Ba1 Sb12 V4 (space group Im3̄)
functional: r²SCAN
bulk modulus: 64 GPa

Bi3 Ge1 In4 Li1 (space group P4̄3m)
functional: r2SCAN+rVV10
bulk modulus: 42 GPa

Os7 W1 (space group P6̄m2)
functional: r²SCAN
bulk modulus: 412 GPa

zinc-blende GaP (space group F-43m)
functional: r²SCAN
bulk modulus: 88 GPa
experiment: bulk modulus 89.3 GPa

PbOs2O6 (space group P-31m)
functional: r²SCAN
bulk modulus: 103 GPa

C4 Ta1 Ti3 (space group Pm3̄m)
functional: r²SCAN
bulk modulus: 286 GPa

Fe10O13(OH)2Br2 (space group C2)
functional: r2SCAN+U+rVV10
bulk modulus: 41 GPa

Al4 As8 Ga1 In3 (space group P4̄2m)
functional: r²SCAN
bulk modulus: 68 GPa

Cu2 Mn3 O8 Zn1 (space group P4₃32)
functional: r2SCAN+rVV10
bulk modulus: 182 GPa

GeSi (space group R-3m)
functional: r2SCAN+rVV10
bulk modulus: 86 GPa

sulvanite Cu₃NbTe₄ (space group P4̄3m)
functional: r2SCAN+rVV10
bulk modulus: 38 GPa

F6 Ni2 Pt1 (space group P4₂/mnm)
functional: r2SCAN+U
bulk modulus: 112 GPa

Al1 Pt1 Sc2 (space group P4/mmm)
functional: r²SCAN
bulk modulus: 109 GPa

Fe2 Li3 O5 (space group Cc)
functional: r2SCAN+U
bulk modulus: 117 GPa

Cu5Ti5Ta4NbO25 (space group P21)
functional: r²SCAN
bulk modulus: 76 GPa

Ba1 C1 O3 (space group R3̄c)
functional: r²SCAN
bulk modulus: 57 GPa
experiment: Ba1 C1 O3 (Pnma): bulk modulus 48 GPa (powder, high-pressure X-ray diffraction)